Simulation summary

## InGaSeTe (Cm), sheet, 1 layer
HSE06@PBE results
computed direct band gap: 1.810 eV

## HgMgSeTe (R3m)
DFT-PBE results
computed direct band gap: 0.204 eV

## (110) rocksalt lithium chloride surface (Fm-3m), 5.4 Å thick
HSE06@PBE results
computed direct band gap: 5.887 eV
measured: bulk LiCl (rock-salt, Fm-3m): band gap = 9.5 eV (approximate)

## Ga2TeSe (R3m)
revPBE+D3(BJ) results
computed direct band gap: 0.344 eV
measured: GaTe0.5Se0.5 (alloy, monoclinic, C2/m): band gap = 1.8 eV (nanostructure, photoluminescence)

## rock-salt MgS (Fm-3m)
DFT (LDA) results
computed direct band gap: 3.595 eV

## (11-20) HfSiC2 surface (R3m), 9.9 Å thick
WC results
computed direct band gap: 0.904 eV

## (010) InGa2As3 surface (Cmc21), 3.5 Å thick
DFT (r2SCAN) results
computed direct band gap: 2.086 eV

## (001) Al2SiO5 surface (Cmcm), 13.6 Å thick
DFT-PBE results
computed direct band gap: 5.001 eV
measured: bulk Al2SiO5 (Pnma): band gap = 9.1 eV (single crystal, XPS valence edge plus core-level electron energy loss onset)